First-principles data

According to GGA-PBE, PdSi in P4/nmm has a volume of 14.5 Å³/atom. In experiments on PdSi (Pnma), the volume is 14.51 Å³/atom (diffraction).